Computed values

We ran GGA-PBEsol on Mg₅Y in #10 and found that its V/N is 24.0 Å3/atom. We ran vdW-DF2 on Zr₂CSn in #166 and found that its V/N is 19.6 Å3/atom. When Pb2HfTiO6 in Cm is calculated with GGA-PBEsol, the V/N is 14.0 Å3/atom. When NbSi₂ (niobium disilicide) in #63 is calculated with MS0, the V/N is 14.9 Å3/atom. In the lab, NbSi2 (P6222) shows a volume of 14.60 Å³/atom (diffraction). When Al4N3P in P-43m (at 4 GPa) is calculated with GGA-PBEsol, the V/N is 12.3 Å3/atom. When HgGaSeI in P3m1 is calculated with rVV10, the V/N is 30.9 Å3/atom. When Pd₅In in #123 is calculated with PET-OMAD-S (machine-learned potential), the V/N is 15.4 Å3/atom. We ran r²SCAN on SrCaPb2O6 in Pmc21 and found that its V/N is 14.2 Å3/atom. When AlBN₂ in #31 is calculated with GGA-PBEsol, the V/N is 8.0 Å3/atom. We ran HSE on Fe₈Co₂GaSn in #139 (remark: doubtful: it relaxed to a cell whose proportions differ from the given one's by over 8%) and found that its V/N is 13.4 Å3/atom. We ran PET-OMat-S+D3(BJ) (machine-learned potential) on CuSiO₃ (copper metasilicate) in #51 (uniaxially strained by +1.5% along [010]) (remark: not the ground state) and found that its V/N is 11.7 Å3/atom. In the lab, unstrained CuSiO3 (R-3) shows a volume of 15.50 Å³/atom (diffraction). We ran GGA-PBEsol on scheelite-type KTcO4 in I41/a and found that its V/N is 16.8 Å3/atom. As measured, it has a volume of 16.99 Å³/atom (diffraction). When Ti₂RuMoN₄ in #187 is calculated with OFR2, the V/N is 9.8 Å3/atom. When ZrIn₃ in #139 (biaxially strained by +1.2% in the (001) plane) is calculated with HSEsol, the V/N is 22.0 Å3/atom. When CuAg in Pmmn is calculated with r²SCAN, the V/N is 14.6 Å3/atom. When 1T-chromium ditelluride in #164 is calculated with BEEF-vdW, the V/N is 27.1 Å3/atom. We ran TM on TaPt in #123 and found that its V/N is 16.0 Å3/atom. We ran LDA on Z phase (TaCrN) and found that its V/N is 10.7 Å3/atom. We ran PET-OMAD-S (machine-learned potential) on TaW2 in Cmcm and found that its V/N is 16.3 Å3/atom. When YTiAg4 in Cmmm is calculated with GGA-PBEsol, the V/N is 18.5 Å3/atom. We ran optB86b-vdW on Mg₂IrAl₃ in #194 and found that its V/N is 16.7 Å3/atom. When TiSnPtSe₆ in #149 is calculated with LDA (remark: doubtful: it relaxed to a cell whose proportions differ from the given one's by over 8%), the V/N is 22.1 Å3/atom. When zircon-type lutetium orthovanadate (biaxially strained by +2.4% in the (001) plane) is calculated with SevenNet-0+D3(BJ) (machine-learned potential), the V/N is 13.3 Å3/atom. As measured, unstrained LuVO4 (I41/amd) has a volume of 12.80 Å³/atom (298 K, diffraction). We ran MS0 on ScIn₂GaN₄ in #156 and found that its V/N is 14.4 Å3/atom. When SrAg2Ga in R-3m is calculated with r²SCAN, the V/N is 24.4 Å3/atom. We ran SevenNet-0+D3(BJ) (machine-learned potential) on antifluorite dimagnesium carbide (biaxially strained by -1.5% in the (001) plane) and found that its V/N is 12.5 Å3/atom. We ran GGA-PBEsol on Na5CuO2Te in P4/mmm and found that its V/N is 20.5 Å3/atom. When L12 ZrPt₃ in #221 is calculated with r2SCAN+rVV10, the V/N is 16.2 Å3/atom. When ZrPt3 (Pm-3m) is measured, the volume is 15.88 Å³/atom (diffraction). When Na₂AlGaSe₄ in #82 is calculated with GGA-PBEsol, the V/N is 25.9 Å3/atom. We ran SevenNet-l3i5+D3(BJ) (machine-learned potential) on LiAgSr₂As₂ in #115 and found that its V/N is 23.5 Å3/atom. We ran TPSS on Ca₂AuPd in #225 and found that its V/N is 22.7 Å3/atom. When Ba3PtO4 in I4/mmm (+1% biaxial strain in the (001) plane) is calculated with LDA, the V/N is 17.4 Å3/atom.